| compound | symmetry | case | functional | remark | result | measured |
|---|---|---|---|---|---|---|
| Na2YV5O15 | Cmmm, No. 65 | - | DFT (r2SCAN) | - | net moment 0.00 μB per atom | - |
| wurtzite GaN | - | - | DFT (PBEsol) | - | energy of formation -0.61 eV per atom | formation enthalpy = -130 kJ/mol, or -0.67 eV per atom (a quantity whose measured values have been debated) |
| ordered RuGe0.5Si0.5 | Pmc2_1, No. 26 | - | DFT (PBE) | - | density of states within about 0.2 eV of the Fermi level 0.707 states/eV per atom | - |
| Bi3SbSeSTe4 | - | two-dimensional structure | DFT-LDA | doubtful | electron affinity 4.67 eV | - |
| Ge2Si | P3m1, No. 156 | ε = +1.5% along [11-20], all other strain components zero | DFT (PBEsol) | - | mean distance to the nearest neighbour 2.418 Å; shortest distance from Si to its first shell of neighbours 2.404 Å; longest distance from Si to its first shell of neighbours 2.437 Å | - |
| CrMoO6 | - | two-dimensional structure | DFT-LDA | doubtful | mean distance to the nearest neighbour 1.730 Å | - |
| AlN | F-43m | - | DFT (PBEsol) | - | shear modulus (Hill average) 119.0 GPa; Young's modulus (Hill average) 298.3 GPa; elastic constant C11 287.5 GPa; elastic constant C12 158.6 GPa; elastic constant C44 179.2 GPa | AlN (P63mc): shear modulus = 137 GPa (ceramic, 298 K, hot-pressed), Young's modulus = 330 GPa (commercial ceramic) |
| BaPb | Cmcm, No. 63 | - | DFT (PBEsol) | - | density 7.107 g/cm³; mean distance to the nearest neighbour 3.374 Å; lattice constant a 5.305 Å; lattice constant b 12.68 Å; lattice constant c 4.785 Å; mean distance from the Pb site to its 2 nearest neighbours 3.106 Å | a = 5.29, b = 12.6, c = 4.78 Å (on the paper's own axes) |
| LaPbAlTiO6 | I-4m2, No. 119 | - | DFT (r2SCAN) | - | calculated band gap 2.93 eV | - |
| Li6TaNbO16 | C2 | - | DFT (PBE) | - | volume 11.0 Å³ per atom | - |
| NiCo2Si6 | Immm | - | WC | - | density of states within about 0.2 eV of the Fermi level 0.234 states/eV per atom | - |
| B3PAsSb | P3m1, No. 156 | - | DFT-LDA | - | elastic constant C33 337.3 GPa; elastic constant C44 105.1 GPa; Poisson's ratio (Hill average) 0.169; Vickers hardness (empirical estimate) 17.68 GPa; longitudinal speed of sound in a polycrystal 7.586 km/s; transverse speed of sound in a polycrystal 4.789 km/s | - |
| WC-type NbN | - | - | DFT (r2SCAN) | - | density 8.174 g/cm³; mean distance to the nearest neighbour 2.230 Å; lattice constant a 2.953 Å; lattice constant c 2.876 Å; shortest distance from Nb to another atom 2.230 Å | a = 2.95, c = 2.772 Å (WC type, N-deficient, NbN0.80-NbN0.90); NbN (cubic, Fm-3m): density = 8.47 g/cm³ (298 K) |
| NiGaZn2 | P4/mmm, No. 123 | - | DFT (PBE) | - | calculated band gap 0.00 eV | - |
| PbZnO2 | P4/nmm, No. 129 | biaxially strained by +2% in the (001) plane | DFT (PBEsol) | - | volume 18.0 Å³ per atom | - |
| CoCuBC | Amm2 | - | PET-OMat-S (machine-learned potential) | - | volume 8.3 Å³ per atom | - |
| ordered In0.5Ga0.5As | R-3m, No. 166 | in the InGaTe2 lattice | DFT (PBEsol) | - | lowest optical phonon at the zone centre (negative if imaginary) -65.90 cm⁻¹ | - |
| YAl2N3 | Immm, No. 71 | - | rev-vdW-DF2 | - | energy of formation -1.37 eV per atom | - |
| CsCrOF3 | Pbam, No. 55 | - | PBE+U | - | volume 17.9 Å³ per atom | - |
| LiI | P6_3mc, No. 186 | - | DFT (r2SCAN) | - | energy of formation -1.52 eV per atom | LiI (Fm-3m): formation enthalpy = -64.8 kcal/mol (single crystal, 298 K) |
| YPtSb | F-43m | +1% biaxial strain in the (001) plane | r2SCAN+SOC | - | lowest optical phonon at the zone centre (negative if imaginary) 121.4 cm⁻¹ | - |
| wurtzite InN | P6_3mc, No. 186 | (10-10)-plane biaxial strain: -4.5%, cell clamped out of plane | PBE+D3(BJ) | - | energy relative to the unstrained cell 64.36 meV/atom; mean in-plane stress, positive in tension -15.66 GPa | - |
| ScInGa2O6 | R3, No. 146 | - | DFT (PBEsol) | - | mean electron mass 0.29 electron masses | - |
| CsCuCl3 | C2221 | +1% biaxial strain in the (001) plane | DFT (PBEsol) | - | longest distance from Cl to its first shell of neighbours 2.345 Å; strain normal to the (001) plane -0.425 % | - |
| PbHgSeTe | P3m1 | - | DFT-LDA | doubtful: it includes the strain energy of another functional's geometry | energy of formation -0.10 eV per atom | - |
| HfSnTe2Se2 | C2, No. 5 | -1.5% [100] uniaxial strain | DFT (r2SCAN) | - | mean electron mass 0.54 electron masses | - |
| Ba3HfZr2O9 | Cmmm, No. 65 | in the Ba3HfTi2O9 lattice | revPBE | - | calculated smallest direct gap 3.580 eV | - |
| HfVO4 | P2_1/c, No. 14 | - | DFT (PBEsol) | doubtful: the average over energy may be far from the value at the Fermi level itself, and can even change the other way | spin polarisation near the Fermi level 95.65 % | - |
| Ga5AlSb6 | P3m1, No. 156 | - | DFT (PBEsol) | - | calculated band gap 0.17 eV | - |
| ε-Fe | - | - | DFT (PBE) | doubtful | lattice constant a 2.458 Å; lattice constant c 3.886 Å; density 9.123 g/cm³; mean distance to the nearest neighbour 2.406 Å; shortest distance from Fe to another atom 2.406 Å | Fe (cubic): density = 7.87 g/cm³ |
| CsAgCrO3 | C2/c | - | PBE+U | - | largest spin moment on one atom 2.100 μB | - |
| ordered In0.5Ga0.5O | R3m, No. 160 | - | PBE+D3(BJ) | - | volume 15.2 Å³ per atom | - |